CuAl2-type chromium diantimonide, (101) facet, 10.6 Å film
functional: r²SCAN
remark: doubtful
work function Φ: 4.39 eV

WZ gallium monoarsenide, (10-10) facet, 10.4 Å film
functional: PBEsol
nearest-neighbor distance averaged over all atoms: 2.432 angstrom
film thickness measured between the outermost atomic centers: 8.647 angstrom
shortest nearest-neighbor distance: 2.377 angstrom

orthorhombic PdSeS [Pca21], (100) facet, 5.8 Å film
functional: WC
E_vac − E_CBM: 4.73 eV

Cd2Be2S3Te [P3m1], (11-20) surface, 5.9 Å film
functional: PBE
E_vac − E_CBM: 3.74 eV

hexagonal MoSTe [P63mc], 2D form, 2 layers
functional: r²SCAN
calculated Eg: 0.00 eV

α-trisilicon tetranitride
functional: WC
calculated maximum gap around the Fermi energy: 4.497 eV
calculated highest occupied to lowest unoccupied eigenvalue gap: 4.497 eV
measured: optical gap = 5.6 eV (powder, diffuse reflectance edge)

α-LiSiNO, (100) facet, 13.0 Å film
functional: HSE06@PBE
calculated Eg: 5.14 eV

TaNbO5 [Pm], neutral Ta interstitial, 28-atom cell
functional: r²SCAN
remark: doubtful: the moment doesn't fit the electron count, so bands are partly filled on this k-mesh
M_tot per cell: 1.14 μ_B
largest single-site spin moment (m_max): 0.420 μ_B

rhombohedral Al2PAs [R3m], Ge_Al (next to 1 As and 3 P), under -1.2% of biaxial strain in the (0001) plane ({111} on the underlying cubic axes), 1 in 14
functional: mBJ
M_tot per cell: 1 μ_B
largest single-site spin moment (m_max): 0.154 μ_B

orthorhombic TaTi2C3 [Immm], (010) facet, 6.6 Å film
functional: PBE
N(E) within ~0.2 eV of EF: 0.222 states/eV per atom

monoclinic Sc2AlN3 [C2/m]
functional: MACE-MPA-0 (machine-learned potential)
average volume per atom: 10.6 Å³ per atom

γ-copper monoiodide [F-43m], (110) facet, 10.5 Å film
functional: HSE03
calculated Eg: 2.71 eV
measured: bulk CuI (F-43m): band gap = 2.95 eV

W3MoS8 [Imm2], neutral W vacancy (site 1 of 2), 24-atom cell, from the pure elements
functional: r2SCAN+rVV10
remark: doubtful: it includes the strain energy of another functional's geometry
formation enthalpy: 6.24 eV

rhombohedral graphite (carbon), neutral Va_C, 32-atom cell, from the pure elements
functional: SCC-DFTB+LJ (tight binding)
remark: doubtful: it includes the strain energy of another functional's geometry
formation enthalpy: 8.22 eV
measured: C (graphite, P63/mmc): vacancy formation energy = 7 eV (experimental estimate)

cubic MnPtAs [F-43m], (110) facet, 6.3 Å film
functional: PBE
total magnetic moment per atom: 1.33 Bohr magnetons per atom

tetragonal Ga4AlPAs4 [I-4m2], (100) facet, 8.0 Å film
functional: LDA
E_vac − E_VBM: 5.27 eV

rhombohedral WSSe [R3m], 2D form, 1 layer
functional: PBE+D3(BJ)
remark: doubtful
E_vac − E_CBM: 3.24 eV

monoclinic GeSiO4 [P21], (001) facet, 14.3 Å film
functional: SevenNet-0 (machine-learned potential)
specific surface energy: 1.44 J/m2

orthorhombic WMoC2 [Pmm2], Nb_Mo, 12.5% Nb
functional: PBEsol
N(E) within ~0.4 eV of EF: 0.228 states/eV per atom

rhombohedral GaLu3O6 [R3]
functional: PBE+D3
average volume per atom: 12.8 Å³ per atom

tetragonal In3Ga2P5 [I-4m2], (100) facet, 6.1 Å film
functional: PBE
nearest-neighbor distance averaged over all atoms: 2.472 angstrom
film thickness measured between the outermost atomic centers: 4.668 angstrom
shortest nearest-neighbor distance: 2.388 angstrom

tetragonal NbCo2Al [P4/mmm]
functional: MACE-MPA-0 (machine-learned potential)
heat of formation: -0.37 eV per atom

cubic cobaltosic oxide [Fd-3m], neutral Va_O, 28-atom cell
functional: PBEsol
remark: not the ground state
average outward movement of the atoms coordinating the defect site: -0.081 angstrom
maximum host-atom displacement Δr_max: 0.128 angstrom

cubic caesium hexafluoronickelate(IV) [Fm-3m], (110) facet, 12.5 Å film
functional: PBE
calculated direct band gap: 1.381 eV

Fe3Co2Ni [Cmmm], (010) surface, 17.5 Å film
functional: PBE
N(E) within ~0.2 eV of EF: 0.981 states/eV per atom
spin polarization near the Fermi level: -69.77 %
largest single-site spin moment (m_max): 2.937 μ_B

TaTiSi2 [Pmc21], (010) surface, 14.9 Å film
functional: PBEsol
nearest-neighbor distance averaged over all atoms: 2.463 angstrom
film thickness measured between the outermost atomic centers: 14.06 angstrom
shortest nearest-neighbor distance: 2.366 angstrom

tetragonal LiMnAs [P4/nmm]
functional: PBEsol
remark: not the ground state
N(E) within ~0.2 eV of EF: 0.603 states/eV per atom
spin polarization near the Fermi level: -27.17 %
largest single-site spin moment (m_max): 1.671 μ_B
measured: LiMnAs (tetragonal, antiferromagnetic, P4/nmm): ordered moment = 3.72 μB (for Mn, 1.6 K, neutron powder diffraction)

ε-Au3In
functional: LDA (VWN)
calculated Eg: 0.00 eV

trigonal Ga4Al2As5Sb [P3m1], neutral As_Ga (site 4 of 4), 36-atom cell, from the pure elements
functional: PET-OMat-S (machine-learned potential)
formation enthalpy: 1.79 eV

hexagonal Zr2Sc2InGa [P-6m2]
functional: MACE-MPA-0 (machine-learned potential)
polycrystalline shear modulus in the Voigt-Reuss-Hill approximation: 44.02 GPa
E_VRH: 113.5 GPa
elastic constant C11: 140.4 GPa
elastic constant C12: 85.35 GPa
elastic constant C13: 41.46 GPa
elastic constant C33: 188.3 GPa

triclinic triarsenic acid [P-1]
functional: rev-vdW-DF2
average volume per atom: 10.3 Å³ per atom
measured: volume = 10.29 Å³/atom (diffraction)

monoclinic LiAsSe2 [C2/m], (110) facet, 5.4 Å film
functional: optB86b-vdW
calculated Eg: 0.43 eV
measured: bulk LiAsSe2 (Cc): band gap = 1.11 eV (powder)